WFePt2 (No. 123) by GGA-PBEsol → longitudinal wave velocity of the polycrystalline aggregate 4.985 km s⁻¹, transverse acoustic velocity vT in polycrystalline form 2.776 km s⁻¹, Debye temperature ΘD from the average sound velocity 379.4 K
CaCdP (No. 12) by GGA-PBEsol → longitudinal wave velocity of the polycrystalline aggregate 4.702 km s⁻¹, transverse acoustic velocity vT in polycrystalline form 2.608 km s⁻¹, Debye temperature ΘD from the average sound velocity 302.5 K
rock salt ZnO by PET-OMat-S (machine-learned potential) → longitudinal wave velocity of the polycrystalline aggregate 5.971 km s⁻¹, transverse acoustic velocity vT in polycrystalline form 2.928 km s⁻¹, Debye temperature ΘD from the average sound velocity 451.1 K [experiment: ZnO (P63mc): longitudinal speed of sound = 5.96 km/s (Voigt-Reuss-Hill average of measured elastic constants), transverse speed of sound = 2945 m/s (single crystal, thickness shear mode); ZnO (wurtzite, P63mc): Debye temperature = 416 K (extrapolated to 0 K)]
galena (PbS) (No. 225) by GGA-PBEsol → longitudinal wave velocity of the polycrystalline aggregate 3.678 km s⁻¹, transverse acoustic velocity vT in polycrystalline form 2.072 km s⁻¹, Debye temperature ΘD from the average sound velocity 232.7 K [experiment: longitudinal speed of sound = 3460 m/s (NaCl type), transverse speed of sound = 1910 m/s, or 1.91 km/s (NaCl type), Debye temperature = 227 K (200 K, calorimetric)]
Zr6PtPd (Pm-3) by PET-OMat-S (machine-learned potential) → longitudinal wave velocity of the polycrystalline aggregate 4.153 km s⁻¹, transverse acoustic velocity vT in polycrystalline form 1.680 km s⁻¹, Debye temperature ΘD from the average sound velocity 207.0 K